DFT-LDA run on Al4P3As in Amm2, neutral P vacancy (site 1 of 2), 32-atom cell finished: calculated maximum bandgap in the neighbourhood of the Fermi energy = 0.701 eV, calculated energy separation between the highest filled and lowest empty states = 0.000 eV
GFN1-xTB (tight binding) run on W4Se7Te in P3m1, neutral Te-on-Se antisite (site 2 of 7), 36-atom cell finished: calculated maximum bandgap in the neighbourhood of the Fermi energy = 0.776 eV, calculated energy separation between the highest filled and lowest empty states = 0.776 eV
B3LYP run on spinel MgCr2O4 (remark: not the ground state) finished: calculated maximum bandgap in the neighbourhood of the Fermi energy = 4.098 eV, calculated energy separation between the highest filled and lowest empty states = 4.098 eV, max. atomic spin moment ms = 2.886 μB; vs observed: ordered moment 2.63 μB (for Cr, 4.2 K); MgCr2O4 (Fd-3m): band gap 2.98 eV (nanostructure)
DFT-LDA run on BiSbAs2O10 in #2 (remark: doubtful: the k-points may have missed a band edge, or a crossing of bands) finished: calculated maximum bandgap in the neighbourhood of the Fermi energy = 1.151 eV